Computed values

At the AM05 level, hexagonal TlGaSeTe in P$\bar{6}$m2 (remark: doubtful: it includes the strain energy of another functional's geometry) shows a formation energy of -0.23 eV per atom.

According to HSE06@PBE, trigonal ordered In$_{0.375}$Ga$_{0.5}$Al$_{0.125}$Se in P3m1 has a theoretical band gap of 1.30 eV.

According to PET-OMAD-S (machine-learned potential), rhombohedral Al$_{2}$CS in R3m has a volume of 15.3 Å³ per atom.

At the SevenNet-l3i5 (machine-learned potential) level, rhombohedral ordered In$_{0.75}$Ga$_{0.25}$Sb$_{0.5}$As$_{0.5}$ in R3m shows a volume of 31.5 Å³ per atom.

At the PBE level, orthorhombic Nb$_{6}$SiC$_{2}$N$_{3}$ in Amm2 shows a density of states within about 0.4 eV of the Fermi level of 0.522 states/eV per atom.

According to TPSS, PbBi2TiO6 in Pmm2 (remark: doubtful: it includes the strain energy of another functional's geometry) has a formation energy of -1.65 eV per atom.

According to LAK, L12 Fe3Pt in Pm-3m has a density of states within about 0.2 eV of the Fermi level of 0.912 states/eV per atom, a mean Fermi velocity of 3.028 10⁵ m/s, a spin polarisation near the Fermi level of -80.12 % and a largest spin moment on one atom of 3.209 μB. Experiment gives it an ordered moment of 2.7 μB (Cu3Au type, for Fe, 4.2 K, atomically ordered).

At the MACE-MPA-0 (machine-learned potential) level, trigonal CrMoN$_{2}$ in P$\bar{3}$m1 (P$\bar{3}$m1 site ordering, fraction of unlike pairs = 62%) (remark: doubtful: the cells may differ in a second way, such as a distortion that only some of them made, so their differences needn't come from the stated change) shows a volume of 9.2 Å³ per atom.

At the PBE level, tetragonal MgAl$_{2}$PbO$_{6}$ in P4/mmm shows a density of 5.951 g/cm³, a mean distance to the nearest neighbour of 2.016 Å, a lattice constant a of 3.750 Å, a lattice constant c of 7.570 Å and a mean distance from the Mg site to its 12 nearest neighbours of 2.596 Å.

At the PBE+D3(BJ) level, SiSe2 in Ibam (+1.5% biaxial strain in the (100) plane) shows a static dielectric constant of 6.8.

At the PET-OMat-S (machine-learned potential) level, Re3Co5 in Pmm2 (+2.4% biaxial strain in the (010) plane, other dimensions held) shows an energy relative to the unstrained cell of 23.70 meV/atom and a mean in-plane stress, positive in tension of 11.96 GPa.

At the PBEsol level, CrFeCuGa in P4mm shows a theoretical band gap of 0.00 eV.

At the PBE+SOC level, GaAlO3 in R32 (-2.4% biaxial strain in the (10-10) plane) shows a theoretical smallest direct gap of 4.096 eV. In experiments on GaAlO3 (alloy, R-3c), the band gap is 6.45 eV (film, XPS energy-loss onset).

According to r²SCAN, PtCu5 in Cmmm (-1% uniaxial strain along [001]) has a volume of 12.2 Å³ per atom.

According to SCAN, tetragonal CsGaF$_{4}$ in I$\bar{4}$m2 has a hole mass (harmonic mean over directions) of 5.491 m_e.

At the PBEsol level, tetragonal LaRh$_{2}$B$_{2}$C in I4/mmm (lattice parameters set to LaNi$_{2}$B$_{2}$C values) shows a theoretical band gap of 0.00 eV.